{"compound": "TlHfS2Cl", "space_group": "P21/m, monoclinic", "method": "DFT-PBEsol", "mean atomic volume [Å3/atom]": 25.5}
{"compound": "titanium dioxide", "space_group": "C2/m, monoclinic", "method": "DFT (r2SCAN)", "mean atomic volume [Å3/atom]": 11.7, "measured": "TiO2 (P42/mnm): volume = 10.38 Å³/atom (diffraction)"}